Calculated properties

PBEsol+DMFT run on cubic TiNiPtAl (F-43m, #216) finished: largest lasting moment of a d shell in the paramagnet = 0.153 μB, largest instantaneous moment of a d shell = 1.573 μB, mass enhancement of the quasiparticles = 1.302
r²SCAN run on tetragonal Fe4PdPtB4 (P4/m, #83), ferromagnetically ordered (remark: doubtful) finished: formation energy = -0.10 eV per atom
SevenNet-l3i5 (machine-learned potential) run on cubic CrAl12 (Im-3, #204) (remark: without LO-TO splitting) finished: highest zone-center phonon frequency = 315 cm⁻¹
r²SCAN run on Ta5WRu4 (P4/mmm) finished: volume = 15.9 Å³ per atom
r2SCAN-L run on tetragonal FePtAl2 (P4/mmm, #123) finished: density of states within about 0.2 eV of the Fermi level = 0.217 states/eV per atom, mean Fermi velocity = 5.834 10⁵ m/s
mBEEF run on rhombohedral K2InBiI6 (R3, #146) finished: hole mass (harmonic mean over directions) = 0.161 m_e
HSE run on tetragonal RbMgAgTe2 (I-4m2, #119) finished: formation energy = -0.91 eV per atom
r²SCAN run on trigonal ordered Ba0.5Sr0.5RuO3 (P3m1, #156) finished: density of states within about 0.2 eV of the Fermi level = 0.695 states/eV per atom
HSE12s run on cubic Sr2FeWO6 (Fm-3m, #225), ↑↓↑↓ spin stacking of (001) planes finished: largest spin moment on one atom = 4.149 μB [experiment: Sr2FeWO6 (P21/c): ordered moment 3.86 μB (for Fe, 10 K, neutron powder diffraction)]
PET-MAD-S 1.6+D3(BJ) (machine-learned potential) run on C4H5IN2O (P-1) finished: volume = 11.7 Å³ per atom [experiment: volume 12.42 Å³/atom (296 K, diffraction)]
LDA run on rhombohedral InCoS2 (R-3m, #166) finished: volume = 17.8 Å³ per atom
r²SCAN run on monoclinic Au8Ba2Bi3Sb (Pm, #6) (remark: doubtful: it includes the strain energy of another functional's geometry) finished: formation energy = -0.30 eV per atom
rigid-ion Morse (force field) run on K2NiF4-type Ca2GeO4, under uniaxial strain of +0.5% in the [110] direction finished: volume = 11.8 Å³ per atom [experiment: unstrained Ca2GeO4 (Pnma): volume 14.46 Å³/atom (295 K, diffraction)]
HSE run on monoclinic Mn2Fe3Co2 (Cm, #8) finished: density of states within about 0.2 eV of the Fermi level = 0.275 states/eV per atom, spin polarisation near the Fermi level = -31.42 %, largest spin moment on one atom = 3.579 μB
PET-OMAD-S (machine-learned potential) run on hexagonal BaAg2Ga3 (P6/mmm, #191) finished: bulk modulus = 61 GPa
GGA-PBEsol run on tetragonal K2ZrF4Br2 (I4/mmm, #139) finished: static dielectric constant = 6.0
HSE run on tetragonal CuInTe2 (I-42d, #122), (001) plane strained biaxially by +2% finished: theoretical smallest direct gap = 0.930 eV [experiment: unstrained CuInTe2 (chalcopyrite, I-42d): band gap 0.95 eV (298 K)]
HSE run on chalcopyrite CuBSe2, 6 GPa finished: theoretical band gap = 2.25 eV
HSE run on rhombohedral In2Ga2Al3P7 (R3m, #160) finished: theoretical band gap = 1.79 eV
HISS run on tetragonal Li10SiP2Se12 (P4_2mc, #105), +1% strain along [100], no Poisson relaxation finished: theoretical smallest direct gap = 2.997 eV
r²SCAN run on monoclinic Sr4SbNBr2 (P2_1/m, #11) finished: mean electron effective mass = 0.44 electron masses
r²SCAN run on CmPt2 (Fd-3m), -1% uniaxial strain along [111] finished: density of states within about 0.2 eV of the Fermi level = 0.388 states/eV per atom, spin polarisation near the Fermi level = 21.65 %, largest spin moment on one atom = 6.585 μB
r²SCAN run on Ti10Si6C (P-31m) finished: density = 4.443 g/cm³, mean distance to the nearest neighbour = 2.416 Å, lattice constant a = 7.441 Å, lattice constant c = 5.137 Å, mean distance from the Ti site to its first shell of neighbours = 2.532 Å
r²SCAN run on IrPd3Ge4 (Pm) finished: volume = 16.0 Å³ per atom